DFT-r2SCAN gives Ni2CoGa (space group C2/m) a volume of 11.2 Å³/atom.
r²SCAN+rVV10 gives orthorhombic Cs3InCl4 (space group Cmcm) a volume of 33.6 Å³/atom.
DFT-r2SCAN predicts that cubic ThIr2 (space group Fd-3m) has a volume of 18.8 Å³/atom. In the lab, it shows a volume of 18.60 Å³/atom (diffraction).
r²SCAN+rVV10 predicts that C12H14Cl4N4O2Pt (space group P-1) has a volume of 10.8 Å³/atom. In the lab, C12H14Cl4N4O2Pt (P-1) shows a volume of 11.39 Å³/atom (173 K, diffraction).
r²SCAN+rVV10 gives tetragonal CeSbTe (space group P4/nmm) a volume of 29.9 Å³/atom. In the lab, CeSbTe (Pnma) shows a volume of 30.15 Å³/atom (diffraction).
DFT-r2SCAN predicts that monoclinic Na2Rh2US6 (space group C2/m) has a volume of 20.5 Å³/atom.
r²SCAN+rVV10 predicts that monoclinic Cs3RhCl6 (space group C2/m) has a volume of 32.8 Å³/atom.
DFT-r2SCAN gives Sr2CaUO6 (space group P21/c) a volume of 15.2 Å³/atom.
r²SCAN+U gives monoclinic Ba2AgPuO6 (space group C2/m) a volume of 16.0 Å³/atom.
r²SCAN+rVV10 predicts that monoclinic Sc2OCl3 (space group C2/m) has a volume of 19.4 Å³/atom.
DFT-r2SCAN predicts that tetragonal CrMn2Fe5 (space group I4/mmm) has a volume of 12.3 Å³/atom.
r²SCAN+rVV10 gives orthorhombic CsCuZrTe2S (space group Cmcm) a volume of 28.5 Å³/atom.